DFT results

crystal & symmetry & system & method & cell volume per atom [Å³ per atom] & measured \\
\hline
Cd$_2$HgS$_2$Te & P3m1 & - & HSE06 & 28.7 & - \\
half-Heusler HfCoBi & F$\bar{4}$3m & - & MS2 & 18.9 & - \\
Na2MgZrTe4 & P2/m & - & SevenNet-l3i5 (machine-learned potential) & 29.5 & - \\
Si$_2$CGe & Pmn2$_1$ & - & r²SCAN & 14.8 & - \\
MgZnO$_2$ & I4$_1$/amd & P = 2.5 GPa & r²SCAN & 9.4 & - \\
CB$_4$Cl$_6$O & R3m & P = 1.5 GPa & r2SCAN+D3(BJ)-ATM & 19.3 & CB4Cl6O (R3m) at ambient pressure: volume = 22.69 Å³/atom (292 K, diffraction) \\
LiCuGa$_2$Se$_4$ & I$\bar{4}$ & [110] axis strained uniaxially by +1.5% & PET-MAD-S 1.6 (machine-learned potential) & 22.7 & - \\
PtRhCu$_2$ & Cmmm & - & r²SCAN & 13.1 & - \\